Computed values

| crystal | space group | system | method | remark | result | expt. |
|---|---|---|---|---|---|---|
| C54 TiSi2 | No. 70 | - | r2SCAN | - | a 4.776 Å; b-axis lattice constant 8.226 Å; c 8.527 Å | a = 4.8, b = 8.27, c = 8.55 Å (quoted from Rosenkranz and Frommeyer, on the paper's own axes) |
| InGaN2 | Amm2 | Pb substituting for In (site 2 of 3), 1 in 8 | r2SCAN | - | a 3.356 Å; b-axis lattice constant 13.54 Å; c 9.529 Å; doped-site bond distance d_avg, averaged over the 4 nearest neighbours 2.225 Å; volume change per atom 1.440 % | - |
| Mn3Co3Ni4 | No. 99 | gold incorporated on the nickel sublattice (AuNi) (site 4 of 4), 25% Au doping | PBEsol | - | a 2.670 Å; c 16.76 Å; doped-site bond distance d_avg, averaged over the 12 nearest neighbours 2.733 Å; volume change per atom 14.60 % | - |
| Y2PtTe | - | slab model of the (11-20) surface, approximately 12 Å thick, indexed in the unit cell of the ordered structure | PBEsol | - | a 7.156 Å; b-axis lattice constant 7.527 Å; mean distance to the closest neighbouring atom 2.820 Å; vertical distance between the top and bottom atoms 10.73 Å | - |
| Fe6Si | R-3m | Ru substituting for Fe (next to 8 Fe), 1 in 24 | r2SCAN | - | a 4.038 Å; c 17.25 Å; doped-site bond distance d_avg, averaged over the 8 nearest neighbours 2.516 Å; volume change per atom 1.170 % | - |
| Zr3AlN2 | No. 194 | oxygen incorporated on the nitrogen sublattice (ON), 1 out of 12 | r2SCAN | - | a 3.223 Å; c 19.85 Å; doped-site bond distance d_avg, averaged over the 6 nearest neighbours 2.335 Å; volume change per atom -0.038 % | - |
| CaFeGaO4 | No. 63 | cobalt incorporated on the iron sublattice (CoFe), 1 out of 6 | r2SCAN | - | a 6.091 Å; b-axis lattice constant 9.257 Å; c 6.404 Å; doped-site bond distance d_avg, averaged over the 4 nearest neighbours 1.883 Å; volume change per atom -0.189 % | - |
| Ba2ScZrO6 | Fm-3m | - | r2SCAN | - | a 8.390 Å | - |
| PtPbBi6I12 | R-3 | Se substituting for I (2-fold site), 1 in 24 | r2SCAN+D3(BJ) | - | a 15.91 Å; c 11.03 Å; doped-site bond distance d_avg, averaged over the 2 nearest neighbours 2.689 Å; volume change per atom -1.516 % | - |
| RbTaP2O8 | C2/m | S substituting for O (site 2 of 3), 1 in 24 | r2SCAN | - | a 8.703 Å; b-axis lattice constant 5.243 Å; c 8.649 Å; mean nearest-neighbor distance dNN of the dopant site 1.932 Å; volume change per atom 3.511 % | - |
| YbAuIn2 | Cmcm | - | PBEsol | - | a 4.510 Å; b-axis lattice constant 10.67 Å; c 7.518 Å; density ρ 11.01 g cm⁻³; mean distance to the closest neighbouring atom 2.865 Å; shortest interatomic distance 2.799 Å | a = 4.559, b = 10.764, c = 7.552 Å (diffraction, on the paper's own axes) |
| CaF2 | Pnma | Zn substituting for Ca, 1 in 8 | HSE06 | - | a 5.989 Å; b-axis lattice constant 3.640 Å; c 6.854 Å; doped-site bond distance d_avg, averaged over the 7 nearest neighbours 2.267 Å; volume change per atom -1.004 % | - |
| Zr2TiSnTe8 | No. 10 | selenium incorporated on the tellurium sublattice (SeTe) (next to 1 Sn, 1 Ti and 1 Zr), 1 out of 16 | r2SCAN+D3(BJ) | - | a 6.544 Å; b-axis lattice constant 8.038 Å; c 6.906 Å; doped-site bond distance d_avg, averaged over the 3 nearest neighbours 2.669 Å; volume change per atom -1.086 % | - |
| corundum-type V2O3 | R-3c | Cl substituting for O, 1 in 24 | r2SCAN | doubtful | a 5.012 Å; c 14.16 Å; doped-site bond distance d_avg, averaged over the 4 nearest neighbours 2.296 Å; volume change per atom 2.391 % | - |
| KLiCd3O4 | No. 8 | sulfur incorporated on the oxygen sublattice (SO) (site 1 of 4), 1 out of 12 | HSE06 | - | a 12.09 Å; b-axis lattice constant 3.697 Å; c 8.835 Å; doped-site bond distance d_avg, averaged over the 4 nearest neighbours 2.472 Å; volume change per atom 4.233 % | - |
| YB6 | No. 221 | indium incorporated on the yttrium sublattice (InY), 1 out of 8 | r2SCAN | - | a 4.107 Å; doped-site bond distance d_avg, averaged over the 24 nearest neighbours 3.033 Å; volume change per atom 1.310 % | - |
| Sb4STe5 | No. 8 | - | HSE06+D3 | - | a 20.66 Å; b-axis lattice constant 4.196 Å; c 7.263 Å; density ρ 6.152 g cm⁻³; mean distance to the closest neighbouring atom 2.863 Å; lattice parameter β (conventional cell) 97.29 degrees | - |
| Sn2Si5C2Ge5 | P1 | - | r2SCAN | - | a 3.759 Å; b-axis lattice constant 6.591 Å; c 11.36 Å | - |
| YScAlInN4 | No. 10 | - | r2SCAN | - | a 5.459 Å; b-axis lattice constant 3.244 Å; c 5.608 Å | - |
| Au2Cu | No. 62 | - | PBEsol | - | a 5.570 Å; b-axis lattice constant 4.015 Å; c 8.296 Å; density ρ 16.38 g cm⁻³; mean distance to the closest neighbouring atom 2.690 Å; shortest interatomic distance 2.685 Å | - |
| CrPO5 | No. 9 | tungsten incorporated on the chromium sublattice (WCr), 1 out of 4 | HSE06 | - | a 7.196 Å; b-axis lattice constant 7.100 Å; c 7.259 Å; mean nearest-neighbor distance dNN of the dopant site 1.690 Å; volume change per atom -1.628 % | - |
| GaAlSb2 | I-42d | B substituting for Al, 1 in 10 | r2SCAN | - | a 6.106 Å; c 12.23 Å; doped-site bond distance d_avg, averaged over the 4 nearest neighbours 2.359 Å; volume change per atom -2.277 % | - |
| HfTiNi2Ge4 | No. 99 | tantalum incorporated on the hafnium sublattice (TaHf), 1 out of 4 | r2SCAN | - | a 3.726 Å; c 8.634 Å; doped-site bond distance d_avg, averaged over the 12 nearest neighbours 2.840 Å; volume change per atom -1.014 % | - |
| Sn3Ge4Se2Te5 | No. 8 | sulfur incorporated on the tellurium sublattice (STe) (site 4 of 5), 6.67% S doping | HSE06 | - | a 7.791 Å; b-axis lattice constant 4.219 Å; c 24.40 Å; doped-site bond distance d_avg, averaged over the 6 nearest neighbours 3.009 Å; volume change per atom -0.665 % | - |